First-principles data

Task: estimate the DFT (r2SCAN) result for CsF<sub>3</sub> in Pa-3, cubic.
Answer: magnetization M 0.0 Bohr magnetons per atom

Q: What does DFT (r2SCAN) give for BeBaGeO<sub>4</sub> in P3, trigonal?
A: The bulk modulus K is 55 GPa.

Q: What does DFT-PBEsol give for Ga<sub>2</sub>Mg in Imma, orthorhombic?
A: The electron-phonon resistivity at 300 K along the direction of highest conductivity is 15.55 μΩ·cm, the ratio of the resistivity along the least conductive direction to that along the most conductive is 1.53, the phonon-limited electrical resistivity at 77 K from the Ziman formula is 3.97 μΩ·cm, the phonon-limited temperature coefficient of resistivity α (300 K) is 0.34 % per K, the electron momentum relaxation time at 300 K (Drude model) is 4.3 fs and the ħω_p (PBEsol) is 7.86 eV.

Q: What does r2SCAN+rVV10 give for CsTlTe3 in Imm2?
A: The signed distance to the hull of all other phases (positive above) is 46 meV atom⁻¹.

Task: estimate the at 0 K, r2SCAN result for Tl<sub>4</sub>BS<sub>3</sub>I in Cc, monoclinic.
Answer: maximum clamped Pockels coefficient r^S 6.51 pm/V, clamped n³r along the optimal direction 96.1 pm/V and largest clamped electro-optic figure of merit n³r/ε with ε along the field 6.25 pm/V

Task: estimate the DFT-PBEsol result for AuNa<sub>2</sub> in I4/mcm, tetragonal.
Answer: magnetization M 0.0 Bohr magnetons per atom

Q: What does r2SCAN+rVV10 give for corundum-type In<sub>2</sub>S<sub>3</sub> (remark: without LO-TO splitting)?
A: The ω<sub>max</sub>(Γ) is 348 cm-1.
In the lab, In2S3 (beta, I41/amd) shows a highest zone-centre phonon of 368 cm⁻¹ (300 K, Raman).

Task: estimate the r2SCAN, for the best-conducting or the mean polarisation result for Ga<sub>3</sub>Mg<sub>5</sub> in P6<sub>3</sub>/mcm, hexagonal.
Answer: lowest plasmon energy for the most conductive or the average polarisation 12.95 eV